Simulation summary

The (11-20) surface of GaZr2N (R3m) (9.7 Å film) was studied in TM (remark: doubtful: it includes the strain energy of another functional's geometry), where its surface energy equals 2.08 J/m².

Within BLYP, the (010) surface of InBiSe3 (Pnma) (8.2 Å film) is found to have an ionization energy of 5.37 eV.

Neutral interstitial hydrogen (H_i) in AlCu7 (Fm-3m) (32-atom cell, Al-rich) was studied in PBEsol, where its formation energy equals 0.31 eV.

SnSr4SiO8 (F222) was studied in r²SCAN, where its shear modulus (Hill average) equals 29.13 GPa, its Young's modulus (Hill average) equals 78.30 GPa, its energy of mixing from Sr2SiO4 and Sr2SnO4 in the Fddd structure equals 23.86 meV/atom, its Poisson's ratio (Hill average) equals 0.344, its longitudinal speed of sound in a polycrystal equals 5.221 km/s and its transverse speed of sound in a polycrystal equals 2.547 km/s.

As measured, VPbO3Cl (Pnma) has a band gap of 2.25 eV (powder, diffuse reflectance). Within HSE06, VPbO3Cl (Pnma) is found to have a calculated widest gap near the Fermi level of 3.456 eV and a calculated gap between filled and empty levels of 3.456 eV.

Within r²SCAN, GaMgAu2Y4 (C2/m) is found to have a calculated band gap of 0.00 eV.

Within r²SCAN, the neutral vanadium vacancy (Vac_V) in Ir3VCa2 (P6_3/mmc) (36-atom cell, from the pure elements) is found to have a formation energy of 2.67 eV.

Cr4BC (I422) was studied in r2SCAN-L, where its density of states within about 0.4 eV of the Fermi level equals 0.851 states/eV per atom and its energy of mixing from Cr2B and Cr2C in the I4/mcm structure equals 4.021 meV/atom.

The (100) surface of Co5Fe2Ge (Pbam) (9.7 Å film) was studied in r²SCAN, where its calculated band gap equals 0.00 eV.

Within r2SCAN+D3(BJ)-ATM+SOC, the (110) surface of Ga2AlN3 (C2221) (8.5 Å film) (remark: doubtful: it includes the strain energy of another functional's geometry) is found to have a surface energy of 3.86 J/m².

Co4Ba4Si3Ge (I4mm) was studied in SevenNet-l3i5 (machine-learned potential) (remark: doubtful: it relaxed to a cell whose proportions differ from the given one's by over 8%), where its volume equals 24.7 Å³ per atom.

Within PBEsol, Zn3HgBe2S6 (C2) is found to have a volume of 18.2 Å³ per atom.

Within r²SCAN, a potassium dopant on a lanthanum site (K_La) in Al2Fe2La2C (C2/m) (1 in 8) is found to have a density of states within about 0.4 eV of the Fermi level of 0.706 states/eV per atom.

The (10-10) surface of Zn3Co2Hf3 (P-62m) (11.6 Å film) was studied in HSE06, where its density of states within about 0.2 eV of the Fermi level equals 0.569 states/eV per atom.

Within r²SCAN, the (100) surface of PtRuHfSi2 (I-4m2) (5.9 Å film) is found to have a density of states within about 0.2 eV of the Fermi level of 0.658 states/eV per atom.

Within LDA, a boron dopant on a carbon site (B_C) (next to 4 Si) in GeSi2C2Sn (Pmm2) (1 in 8) (remark: doubtful: it includes the strain energy of another functional's geometry) is found to have a substitution energy of 0.35 eV.

Within r²SCAN, InAg2Rh (P4/mmm) is found to have a density of states within about 0.4 eV of the Fermi level of 0.268 states/eV per atom.

The (010) surface of CdPb2SeTe2 (Imm2) (12.4 Å film) was studied in HISS+SOC, where its calculated smallest direct gap equals 0.637 eV.

The (10-10) surface of InPd2Sr (P6_3/mmc) (7.9 Å film) was studied in HISS (remark: doubtful: it includes the strain energy of another functional's geometry), where its surface energy equals 1.06 J/m².

Within HISS, a (100) surface slab of Al4CuRu (about 12 Å thick, with In for the outermost Al) is found to have a calculated band gap of 0.00 eV.

Within PBEsol, CoLi2NaF6 (R3) is found to have a largest spin moment on one atom of 3.097 μB.

Within HSE12s, the (010) surface of Na2Li2NpO5 (Cm) (4.5 Å film) is found to have a largest spin moment on one atom of 1.034 μB.

A silicon dopant on a gallium site (Si_Ga) (site 1 of 2) in Ga2MnS2Se2 (C2) (1 in 10) was studied in PBEsol, where its net spin moment of the cell equals 24 μB and its largest spin moment on one atom equals 4.014 μB.

Within vdW-DF-C09, the (010) surface of RuMoGe4 (P2_1/m) (5.2 Å film) (remark: doubtful: it includes the strain energy of another functional's geometry) is found to have a surface energy of 1.67 J/m².